Computed values

We ran r²SCANh on Li27 Mg6 Mn5 N22 [P1] and found that its cell volume per atom is 9.8 Å3/atom. When O1 Se1 V1 [P2/m] is calculated with r²SCAN+rVV10, the cell volume per atom is 15.7 Å3/atom. We ran DFT-r2SCAN on As1 S1 Sc1 [Pnma] and found that its cell volume per atom is 19.7 Å3/atom. We ran DFT-r2SCAN on Be2 Cu2 Ge1 O5 [P1] and found that its cell volume per atom is 9.4 Å3/atom. When Cd1 Se4 Th5 [I4/m] is calculated with r²SCAN+rVV10, the cell volume per atom is 27.1 Å3/atom. When Na2SO4 (Cmcm) is measured, the volume is 12.57 Å³/atom (diffraction). When Na2SO4 [Pnma] is calculated with DFT-r2SCAN, the cell volume per atom is 12.3 Å3/atom. We ran r²SCAN+rVV10 on Cu8 P7 [P3̄m1] (spin-restricted) and found that its cell volume per atom is 14.7 Å3/atom. When Ba3Ni3As4 [C2] is calculated with DFT-r2SCAN, the cell volume per atom is 25.6 Å3/atom.